Computed values

LDA gives a Sb-on-Te substitution (site 4 of 4) in a sheet of Ga3 Se1 Te2 (1/12 substitution) a work function Φ of 5.2 eV.
PBEsol predicts that the (010) surface of Ta2WCN2 (Amm2) (5.8 Å film) has a work function Φ of 4.5 eV.
LDA predicts that a sheet of TiSnSe2Te2 (Pm) (2 layers) (remark: doubtful) has a work function Φ of 5.6 eV.
PBEsol predicts that a B2 CaCd(110) slab (8.0 Å slab) has a work function Φ of 3.3 eV.
In the lab, Pt1 Sn4 (orthorhombic Pt1 Sn4, Ccce) shows a work function of 4.7 eV (film, (010) face, photoemission secondary electron cut-off). PBEsol gives a Pt1 Sn4(001) slab (No. 68) (9.6 Å slab) a work function Φ of 4.3 eV.
r2SCAN predicts that a tetragonal cesium superoxide(100) slab (8.9 Å slab) has a work function Φ of 3.7 eV.
PBE+D3(BJ) gives a sheet of CdSnS3 (R3m) (2 layers) (remark: doubtful) a work function Φ of 6.7 eV.
PBEsol predicts that a Mg1 Sb2(010) slab (No. 11) (10.1 Å slab) has a work function Φ of 4.1 eV.
PBE gives the (0001) surface of TaGe2 (P6222) (6.7 Å film) a work function Φ of 4.4 eV.
PBEsol gives a Ni2 S2 Tl1(101) slab (No. 139) (3.6 Å slab) a work function Φ of 4.6 eV.
PBE gives the (100) surface of ZrCuSiAs (P4/nmm) (7.3 Å film) a work function Φ of 4.6 eV.
LDA predicts that a B1 indium(III) nitride(110) slab (11.7 Å slab) has a work function Φ of 4.8 eV.
Experiment gives MoO2 (P21/c) a work function of 5.9 eV (photoemission spectroscopy). PBE gives the (001) surface of rutile MoO2 (P42/mnm) (6.4 Å film) a work function Φ of 4.6 eV.
PBEsol gives the (110) surface of CoPd2Ni (Pmmm) (8.5 Å film) a work function Φ of 5.1 eV.
LDA predicts that a sheet of TaSnSe4 (P2/m) (1 layer) has a work function Φ of 5.5 eV.
PBEsol gives an Au3 Cu1 Sn4(100) slab (No. 12) (10.8 Å slab) a work function Φ of 4.6 eV.